Calculated properties

## Cu3Se2 [R32, no. 155], biaxially strained by +1.2% in the (0001) plane
HSE06 results
computed VBM–CBM gap: 0.0 eV

## CaPdGa2Ge [I4mm, no. 107]
HISS results
computed VBM–CBM gap: 0.0 eV

## AgCd2GaO4 [Ama2, no. 40]
r2SCAN results
computed VBM–CBM gap: 0.0 eV

## anti-ThCr2Si2-type Er2BiO2, pressure: 2.5 GPa
PBEsol results
computed VBM–CBM gap: 0.0 eV

## AuHg2AlS4 [I-42m, no. 121]
PBEsol results
computed VBM–CBM gap: 0.0 eV

## HfTiZr4Si4 [P4/m, no. 83], biaxially strained by +2% in the (001) plane
PBEsol results
computed VBM–CBM gap: 0.0 eV

## V [Im-3m, no. 229], +1.5% uniaxial strain parallel to [111]
EV93 results
computed VBM–CBM gap: 0.0 eV
observed: unstrained V (Im-3m): band gap = 0 eV (a metal, no gap)

## LaLuGeN2O2 [P3m1]
DD-RSH-CAM results
computed VBM–CBM gap: 3.1 eV

## KLa2NbO6 [C2/m, no. 12]
r2SCAN50 results
computed VBM–CBM gap: 8.3 eV

## MnMoFe2As4 [Pm, no. 6]
HISS results
computed VBM–CBM gap: 0.0 eV

## GeTiO3 [P4mm, no. 99], pressure: 8 GPa
r2SCAN results
computed VBM–CBM gap: 1.8 eV

## NbNO2F6 [C2/m, no. 12], pressure: 0.5 GPa
HSE06+D3(BJ) results
computed VBM–CBM gap: 6.0 eV